## paratellurite (tellurium dioxide)
DFT-PBEsol results
high-frequency dielectric constant: 6.03
measured: electronic permittivity = 5.38 (alpha, tetragonal paratellurite, single crystal, along c, 300 K, FT-IR reflectance)